Simulation summary

crystal, symmetry, system, expt., theory, volume [Å³ per atom]
Cs₄TlI₄Cl, I4, -0.8% axial strain in the [100] direction, -, PET-OMAD-S (machine-learned potential), 50
Ca₃W₂N₆, I4/mmm, under biaxial strain of -3.6% in the (001) plane, -, PET-MAD-S 1.6 (machine-learned potential), 13
NbAuPd, Cmme, -, -, SevenNet-0 (machine-learned potential), 17
SrCaCd₂, Fm3̄m, -, -, DFT-LDA, 28
Ta₃Ti₃N₄, P4mm, -, -, PET-OMat-S (machine-learned potential), 12
NbIr₃, Pm3̄m, -, volume 14.72 Å³/atom (diffraction), WC, 15
KIrS2, R3m, +3% uniaxial strain along [0001], -, PBEsol+SOC, 20
GaAlB₂P₄, Amm2, -, -, HISS+SOC, 16
Be₃Cd₂Zn₂Te₇, R3m, -, -, optB86b-vdW, 28
BaSrAsI, R3m, -, -, vdW-DF2, 42
ScHfB₄, Immm, -, -, SevenNet-l3i5 (machine-learned potential), 10
WMo₃S₆Te₂, P3m1, under biaxial strain of +2.4% in the (0001) plane, -, rVV10, 21